Computed values

[rSCAN] CaI2, two-dimensional (2D) nanosheet, constrained to the PbI2 lattice: calculated smallest direct gap = 4.857 eV
[PET-OMAD-S (machine-learned potential)] Hg5Se2Te3 (I-4m2): formation energy = -0.15 eV/atom
[Stillinger-Weber (force field)] Cd3S2Se (Cm), under biaxial strain of -0.75% in the (100) plane: energy relative to the unstrained cell = 1.085 meV/atom, mean in-plane stress, positive in tension = -0.909 GPa
[DFT (LDA)] NbS2, two-dimensional (2D) nanosheet, in-plane uniaxial ε = -3%, ⊥ shortest lattice translation: work function = 6.35 eV
[PET-OMat-S (machine-learned potential)] LiBr, two-dimensional (2D) nanosheet, +3.2% in-plane biaxial strain (remark: without LO-TO splitting): highest zone-center phonon = 311 cm-1
[DFT (PBE)] TiSiO4 (C2221) (remark: doubtful): hole mass (harmonic mean over directions) = 1.775 m_e
[PET-OMat-S+D3(BJ) (machine-learned potential)] wurtzite ZnTe (P63mc): volume = 28.2 Å³/atom [expt.: volume = 27.59 Å³/atom (diffraction)]
[DFT (PBE)] ZrMn2 (Fd-3m), constrained to the ZrV2 lattice: mean distance to the nearest neighbour = 2.751 Å, mean distance from the Mn site to its 6 nearest neighbours = 2.601 Å
[CHGNet 0.3.0 (machine-learned potential)] BaZnOS (Cmcm), under biaxial strain of +1.2% in the (100) plane: volume = 20.5 Å³/atom [expt.: unstrained BaZnOS (Cmcm): volume = 19.47 Å³/atom (240 K, diffraction)]
[hybrid DFT (HSE06)] InGaSe2 (R3m), at 4 GPa: calculated band gap = 1.29 eV
[DFT (PBEsol)] Hf4Co7Ge6 (Im-3m): lattice constant a = 7.747 Å, density = 11.16 g/cm³, mean distance to the nearest neighbour = 2.481 Å, shortest distance from Co to its first shell of neighbours = 2.397 Å, longest distance from Co to its first shell of neighbours = 2.461 Å
[EAM (force field)] Fe6Co5Ni (Cmmm), +2% biaxial strain in the (100) plane: energy relative to the unstrained cell = 3.374 meV/atom, mean in-plane stress, positive in tension = 2.457 GPa
[DFT (PBEsol)] HfVSi4 (Amm2), +2.25% [100]/[010] shear strain: density of states within about 0.2 eV of the Fermi level = 0.579 states/eV per atom, energy relative to the unstrained cell = 2.517 meV/atom, shear stress = 2.503 GPa
[DFT (PBE)] NbAl12 (Im-3): density = 3.075 g/cm³, mean distance to the nearest neighbour = 2.774 Å, lattice constant a = 7.663 Å, mean distance from the Nb site to its 12 nearest neighbours = 2.774 Å
[DFT (PBE)] BeZn3Hg3S7 (R3m): volume = 22.5 Å³/atom
[HSE06@PBE] NaLuS2 (R-3m), +1.5% strain applied along the [1-100] axis: calculated band gap = 3.37 eV